Calculated properties

- HfZrN2 in P-6m2: GGA-PBE (remark: doubtful: it includes the strain energy of another functional's geometry) enthalpy of formation -1.9 eV/atom
- FeS in P4/nmm, sheet, 2 layers: rev-vdW-DF2 (remark: doubtful) E_vac − EF 5.1 eV
- GaAlNAs in P3m1: MACE-MPA-0 (machine-learned potential) enthalpy of formation -0.3 eV/atom
- magnesium cadmium chloride (MgCdCl4), neutral cadmium monovacancy in a sheet, supercell of 24 atoms: vdW-DF2 theoretical largest eigenvalue gap in the neighborhood of the Fermi level 2.648 eV, theoretical ε(lowest unoccupied) − ε(highest occupied) 1.279 eV
- B4 C2 S1 Se1, atomically thin sheet: revTPSS (remark: doubtful: it includes the strain energy of another functional's geometry) enthalpy of mixing from the two-dimensional end members B2CSe and B2CS of the same structure type -4.810 meV/atom
- rock salt ScP in Fm-3m, cubic, (110) slab, thickness t = 5.6 Å: GGA-PBEsol DOS near EF (about ±0.2 eV) 0.441 states/eV per atom
- B2 CoTi in Pm-3m, cubic: PET-OMat-S (machine-learned potential) volume 13 Å³/atom
- lanthanum yttrium aluminum oxide (LaYAl2O6) in P4/mmm, tetragonal: GGA-PBEsol volume 10 Å³/atom
- Li2CdSiGe2 in R3m: optB88-vdW DOS near EF (about ±0.4 eV) 0.219 states/eV per atom
- Pb3 S1 Se2 in P-3m1, trigonal, (11-20) slab, thickness t = 8.7 Å: HSE06@PBE E_vac − E_VBM 5.2 eV
- intermetallic Mg3Au in P63/mmc, hexagonal, (0001) slab, thickness t = 4.3 Å: LDA (remark: doubtful: it includes the strain energy of another functional's geometry) γ_surf 1.1 J m-2
- gallium aluminum antimonide (GaAlSb2) in Cm, monoclinic: GGA-PBE theoretical bandgap energy 0.0 eV
- Ge5 Si4 Sn1 in I-4, tetragonal, boron dopant on a silicon site, doped with 8.33% boron: LDA lattice constant a 8.799 angstrom, cell length c 5.537 angstrom, ⟨dNN⟩ (dopant site, 4-fold coordination) 2.105 angstrom, atomic volume change ΔΩ/Ω0 -2.833 %
- lead titanium chloride (PbTiCl6) in R3, rhombohedral, atomically thin sheet, number of layers: 1: LDA theoretical bandgap energy 1.9 eV
- intermetallic ZrGa3 in I4/mmm, tetragonal, niobium dopant on a zirconium site, 1/9 substitution: GGA-PBEsol DOS near EF (about ±0.4 eV) 0.281 states/eV per atom
- ZrGe in Pnma, (100) surface, 10.5 Å film: MACE-MPA-0 (machine-learned potential) γ_surf 1.9 J m-2
- magnesium zinc cadmium oxide (MgZnCd2O4) in Amm2, orthorhombic: PBEsol+D3 directional harmonic mean hole mass ⟨1/mh*⟩⁻¹ 0.388 mₑ
- scandium gold tin germanide (Sc4Au4Sn3Ge) in P-43m, cubic: AM05 (remark: doubtful: it includes the strain energy of another functional's geometry) enthalpy of mixing ΔH_mix from the F-43m end members ScAuSn and ScAuGe 9.347 meV/atom
- Ge3 S1 Se1 Sn1 Te2 in Pm, monoclinic: GGA-PBE ρ_calc 5.452 g/cm³, mean nearest-neighbor separation 2.690 angstrom, lattice constant a 6.095 angstrom, b-axis lattice constant 4.122 angstrom, cell length c 8.601 angstrom, ∠(a, c) of the conventional cell 97.78 °
- lithium manganese vanadium oxide (Li2MnV3O8) in R3, rhombohedral, neutral oxygen monovacancy (next to 1 Mn and 3 V), supercell of 28 atoms: GGA-PBE net spin magnetisation per cell 16 μ_B, max. atomic spin moment ms 4.226 μ_B
- 4H-SiC in P63mc, hexagonal: r²SCAN volume 10 Å³/atom [experimental value: SiC (R3m): volume = 10.33 Å³/atom (diffraction)]
- monoclinic InGaO3 in C2/m, monoclinic: r²SCAN enthalpy of formation -2.0 eV/atom
- Li2AgCl3 in Immm, (010) surface, 10.5 Å film: GGA-PBE E_vac − E_VBM 5.6 eV
- intermetallic AuAg9Bi2 in Cmmm, orthorhombic: rSCAN DOS near EF (about ±0.4 eV) 0.286 states/eV per atom
- B2 C2 La1 in P4/mbm, tetragonal: GGA-PBEsol ρ_calc 5.410 g/cm³, mean nearest-neighbor separation 1.787 angstrom, lattice constant a 5.382 angstrom, cell length c 3.911 angstrom, mean nearest-neighbour (NN) distance of lanthanum for a coordination number of 16 2.835 angstrom [experimental value: a = 5.402, c = 3.959 Å (diffraction)]
- tantalum molybdenum nitride (TaMo3N4) in P-6m2, hexagonal, bismuth dopant on a tantalum site, 1/4 substitution: GGA-PBE DOS near EF (about ±0.4 eV) 0.379 states/eV per atom
- InAl2As2P in P3m1, neutral In-on-P antisite, 54-atom cell: GGA-PBEsol (remark: doubtful) net spin magnetisation per cell 0.500 μ_B, max. atomic spin moment ms 0.032 μ_B
- cesium silver gallium chloride (Cs2AgGaCl6) in P-3m1, trigonal: MACE-MPA-0 (machine-learned potential) minimum optical phonon frequency ω_min at the Γ point (imaginary modes negative) 31.00 cm^-1
- B1 InN: PBE+D3 volume 13 Å³/atom [experimental value: InN (P63mc): volume = 15.39 Å³/atom (diffraction)]
- lithium hafnium oxide (Li2HfO3) in C2/m, monoclinic, niobium dopant on a hafnium site, doped with 25% niobium: LAK (remark: doubtful) net spin magnetisation per cell 1 μ_B, max. atomic spin moment ms 0.729 μ_B
- niobium bismuth chloride (NbBiCl) in P3m1, trigonal, atomically thin sheet, number of layers: 1: GGA-PBE (remark: doubtful: it includes the strain energy of another functional's geometry) enthalpy of formation -0.4 eV/atom
- palladium niobium sulfide (PdNb2S6) in C2/m, monoclinic, atomically thin sheet, 2-layer-thick film: LDA DOS near EF (about ±0.2 eV) 0.174 states/eV per atom